DFT results

[HSE06] trigonal NaLa3Fe2O9 in P3c1: Heyd–Scuseria–Ernzerhof (HSE06) energy gap Eg = 0.90 eV
[HSE06] monoclinic LiNiO2 in P2/c: Heyd–Scuseria–Ernzerhof (HSE06) energy gap Eg = 2.16 eV [experiment: LiNiO2 (R-3m): band gap = 0.4 eV (powder)]